Computed values

SevenNet-l3i5 (machine-learned potential) gives the (11-20) surface of GaScO3 (#148) (10.4 Å slab) a surface energy of 1.19 J/m².
SevenNet-0 (machine-learned potential) predicts that neutral Zr on the Fe site (9-fold site) in Fe4Zr3Sb2 (#157) (pure-element reservoirs, 27-atom supercell) has a defect formation enthalpy ΔH_f of 0.92 eV.
HSE06@PBE predicts that the neutral Te vacancy (next to 4 Mg) in ZnCdMgTe3 (#156) (simulation box of 48 atoms) has a computed largest energy gap near the Fermi level of 1.397 eV and a computed HOMO-LUMO gap of 1.397 eV.
DFT-PBEsol gives ZnMg3SiGeO8 (#156) a formation energy from the elements of -2.40 eV per atom.
vdW-DF-C09 predicts that Al4ZrBaSi3Ge (#6) (remark: doubtful: the k-mesh, or the interpolation on it, may be too coarse) has an average DOS within approximately ±0.4 eV of the Fermi level of 0.366 states/eV per atom.
DFT-r2SCAN predicts that NbTaHfC3 (#107) has a volume per atom of 11.6 Å^3/atom.
SevenNet-0 (machine-learned potential) gives Si-site Ge in Ru2LaSi2 (#139) (1 out of 10) a ΔE_sub of 0.40 eV.
revPBE predicts that the (11-20) surface of IrRu (#166) (8.1 Å slab) (remark: doubtful: it includes the strain energy of another functional's geometry) has a surface energy of 2.76 J/m².
As measured, Al2Cu (I4/mcm) has a formation enthalpy of -9.75 kcal/mol (298 K). r²SCAN+D3(BJ) gives theta-Al2Cu (I4/mcm) (remark: doubtful: it includes the strain energy of another functional's geometry) a formation energy from the elements of -0.15 eV per atom.
DFT (LDA) predicts that Br substituting for S (next to 3 Mg and 3 Sn) in Mg2SnS3 (P-3m1) (1 in 27) (remark: doubtful) has a total spin magnetic moment of the cell of 0.287 μ_B and a max. atomic spin moment m_s of 0.049 μ_B.
Experimentally, Sn (I41/amd) has a work function of 4.42 eV. DFT-PBE predicts that the (110) surface of bct elemental tin (#139) (15.1 Å slab) has a workfunction of 3.97 eV.
DFT-r2SCAN gives Hf2Ti3CN4 (R-3m) a formation energy from the elements of -1.79 eV per atom.